Computed values

NiCu (R-3m)
functional: EAM (force field)
remark: without LO-TO splitting
highest-frequency Γ mode without LO–TO splitting: 304 cm^-1

VIr2Ga (Fm-3m)
functional: PET-OMat-S (machine-learned potential)
remark: without LO-TO splitting
highest-frequency Γ mode without LO–TO splitting: 201 cm^-1

RuIr2Ag (P3m1)
functional: GGA-PBEsol
remark: without LO-TO splitting
highest-frequency Γ mode without LO–TO splitting: 243 cm^-1

CrAu2 (P63/mmc)
functional: r²SCAN
remark: not the ground state; without LO-TO splitting
highest-frequency Γ mode without LO–TO splitting: 229 cm^-1

SnGe5S2Te4 (Cm)
functional: GGA-PBEsol
remark: without LO-TO splitting
highest-frequency Γ mode without LO–TO splitting: 203 cm^-1

α′-Ag3In (Pm-3m)
functional: r²SCAN
remark: without LO-TO splitting
highest-frequency Γ mode without LO–TO splitting: 147 cm^-1

Sn7Se5Te2 (R-3m), +4.5% shear strain between [11-20] and [0001]
functional: GGA-PBEsol
remark: without LO-TO splitting
highest-frequency Γ mode without LO–TO splitting: 158 cm^-1

wurtzite AlSb
functional: r²SCAN
remark: without LO-TO splitting
highest-frequency Γ mode without LO–TO splitting: 325 cm^-1
lab value: AlSb (F-43m): highest zone-centre phonon 319 cm⁻¹ (infrared reststrahlen reflectivity)

SnO2 (Pbca), +1% biaxial strain in the (001) plane
functional: r²SCAN
remark: without LO-TO splitting
highest-frequency Γ mode without LO–TO splitting: 722 cm^-1
lab value: unstrained SnO2 (rutile, P42/mnm): highest zone-centre phonon 779.5 cm⁻¹ (powder, 80 K, Raman spectroscopy)

Pt2Mo-type MoNi2
functional: HSE
remark: without LO-TO splitting
highest-frequency Γ mode without LO–TO splitting: 264 cm^-1

SbNbO4 (Cmc21), -1.6% biaxial strain in the (001) plane
functional: r²SCAN
remark: without LO-TO splitting
highest-frequency Γ mode without LO–TO splitting: 900 cm^-1

TiNH (F-43m), +1.5% shear strain between [001] and [110]
functional: GGA-PBEsol
remark: without LO-TO splitting
highest-frequency Γ mode without LO–TO splitting: 1187 cm^-1

Cd2Ge2AsP2Sb (C2), on the lattice of Cd2Sn2AsP2Sb
functional: GGA-PBEsol
remark: without LO-TO splitting
highest-frequency Γ mode without LO–TO splitting: 278 cm^-1

NbAu (Cmme)
functional: r²SCAN
remark: without LO-TO splitting
highest-frequency Γ mode without LO–TO splitting: 238 cm^-1

Cu2MnSiSe2Te2 (Fmm2)
functional: GGA-PBEsol
remark: without LO-TO splitting
highest-frequency Γ mode without LO–TO splitting: 360 cm^-1

Rb2NaInF6 (I4/m), +1.2% biaxial strain in the (110) plane
functional: GGA-PBEsol
remark: without LO-TO splitting
highest-frequency Γ mode without LO–TO splitting: 490 cm^-1